rhombohedral MoWS4 in R3m, +3% biaxial strain parallel to (0001) by GFN1-xTB (tight binding) → V/N 18.0 Å3/atom
Ta2TiCN2 in Pm by DFT (PBEsol) → V/N 11.1 Å3/atom
sellaite (magnesium difluoride) by vdW-DF-C09 → CBM effective mass 0.52 m_e
orthorhombic Al2MnVB2 in Amm2 by DFT (PBEsol) → enthalpy of formation -0.48 eV/atom
orthorhombic SnIn3Cu2Au2 in Pmm2, -2% biaxial strain parallel to (010) by r2SCAN meta-GGA → V/N 19.4 Å3/atom
tetragonal copper(I) gallium oxide in I4mm, 16 GPa by DFT-LDA (remark: doubtful: the average over energy may be far from the value at the Fermi level itself, and can even change the other way) → density of states within about 0.2 eV of the Fermi energy 0.234 states/eV per atom
Ag3Cu4Al3 in P3m1, +1.5% biaxial strain in the (0001) plane by r2SCAN meta-GGA → unit-cell edge length a 2.843 Å, cell length c 20.93 Å, ρ_calc 7.463 g/cm3, mean nearest-neighbor separation 2.611 Å, shortest Ag–neighbor distance in the first coordination shell 2.726 Å, first-shell Ag bond distance (max.) 2.843 Å
orthorhombic SnHfO4 in Cmmm, +3% biaxial strain parallel to (001) by GW (G₀W₀@PBE) → theoretical energy gap 3.72 eV
monoclinic Ga4Tl4SSe7 in Pm, +1% biaxial strain parallel to (001) by rev-vdW-DF2 → E_strained − E_unstrained 1.153 meV atom⁻¹, mean in-plane stress (negative in compression) 0.690 GPa
orthorhombic WSnO5 in Pmm2 by DFT (PBE) → unit-cell edge length a 3.845 Å, unit-cell edge length b 7.754 Å, cell length c 6.273 Å, ρ_calc 6.794 g/cm3, mean nearest-neighbor separation 1.885 Å
tetragonal La2AsF2Cl in P4mm by DFT (PBEsol) → theoretical energy gap 0.26 eV
orthorhombic Pt3Rb2S4 in Fmmm by DFT (PBE) → V/N 26.3 Å3/atom; vs measured: volume = 25.59 Å³/atom (diffraction)
hexagonal ReMo3S6Se2 in P-6m2, uniaxial strain ∥ [1-100]: +1.5% by PBE+D3(BJ) → total magnetic moment per atom 0.04 μ_B/atom
trigonal ZnCd2SeTe2 in P3m1, +1.6% biaxial strain parallel to (10-10) by MS2 (remark: doubtful: it includes the strain energy of another functional's geometry) → E_strained − E_unstrained 3.106 meV atom⁻¹
α-trilithium antimonide by DFT (PBEsol) → ρ_calc 3.050 g/cm3, mean nearest-neighbor separation 2.688 Å, unit-cell edge length a 4.654 Å, cell length c 8.278 Å, mean bond length between the Sb site and its 11 nearest neighbours 2.880 Å; vs measured: density = 2.96 g/cm³ (α, Na3As type, high-temperature modification), a = 4.701, c = 8.309 Å (α, D0_18)
LaZn in Pm-3m by DFT-LDA → V/N 24.1 Å3/atom; vs measured: volume = 26.37 Å³/atom (diffraction)
orthorhombic Al2Ga2AsP3 in Fmm2, uniaxial strain ∥ [010]: -1% by PBE+D4 → V/N 20.6 Å3/atom
rhombohedral Al3Hg6Eu2 in R-3c by PBE+U → unit-cell edge length a 9.000 Å, cell length c 22.64 Å
hexagonal MoW3Te8 in P-6m2 by r2SCAN meta-GGA (remark: doubtful) → reciprocal of the direction-averaged inverse hole effective mass 0.506 m_e
trigonal Cd2SSe in P3m1 by LAK → V/N 28.5 Å3/atom
orthorhombic SiGe7 in Amm2 by DFT (PBE) → first-shell Ge bond distance (max.) 2.498 Å
Sc3LaC in Pm-3m by DFT (PBE) → density of states within about 0.2 eV of the Fermi energy 1.282 states/eV per atom
AlB2 in P6/mmm by DFT (PBE) → V/N 8.6 Å3/atom
orthorhombic GeSi5C2 in Pmm2, (001)-plane biaxial strain: +1%, cell clamped out of plane by DFT (PBE) → theoretical energy gap 0.00 eV